1. tetragonal ScTa2Sn4 (I4/mmm, #139): r2SCAN atomic volume 21.7 Å^3/atom
2. open-framework Si (Si24), +1.6% uniaxial strain along [001]: MS0 atomic volume 21.9 Å^3/atom; vs experiment: unstrained Si (Fd-3m): volume = 20.02 Å³/atom (diffraction)
3. cubic RuSi (Fm-3m, #225): PET-OMat-S (machine-learned potential) atomic volume 14.6 Å^3/atom
4. MgCdGe (F-43m), +2.25% uniaxial strain along [111]: r2SCAN atomic volume 22.3 Å^3/atom
5. rhombohedral In2Ga3As2Sb3 (R3m, #160): PBEsol atomic volume 28.5 Å^3/atom
6. triclinic C6H2Ga2Cl2O4 (P-1, #2), +0.8% uniaxial strain along [100]: rVV10 atomic volume 13.1 Å^3/atom
7. monoclinic TiSnS2Se2 (Cm, #8), -0.8% uniaxial strain along [010]: rev-vdW-DF2 atomic volume 23.3 Å^3/atom
8. tetragonal V2Ru (I4/mmm, #139): LDA atomic volume 12.7 Å^3/atom
9. orthorhombic Ge2SnSiO8 (Pmmm, #47), +1% uniaxial strain along [001]: MACE-MPA-0 (machine-learned potential) atomic volume 10.1 Å^3/atom
10. trigonal InCu5 (P-3m1, #164): r2SCAN atomic volume 13.6 Å^3/atom
11. cubic Ta6PtAl (Pm-3, #200): PBEsol atomic volume 17.0 Å^3/atom
12. montroydite (HgO) (Pnma), +1.5% uniaxial strain along [100]: rev-vdW-DF2 atomic volume 16.7 Å^3/atom; vs experiment: unstrained HgO (Pnma): volume = 16.07 Å³/atom (diffraction)
13. BiSb5Te9 (P3m1): BEEF-vdW atomic volume 35.3 Å^3/atom
14. Ni6AlTe2 (I4mm), +1.5% uniaxial strain along [001]: PET-OMat-S (machine-learned potential) atomic volume 14.6 Å^3/atom
15. orthorhombic Ta6MoW4Rh (Imm2, #44): HSE06 atomic volume 16.5 Å^3/atom
16. orthorhombic BaMg2LaFe (Imma, #74), C2/m order: PBEsol atomic volume 27.1 Å^3/atom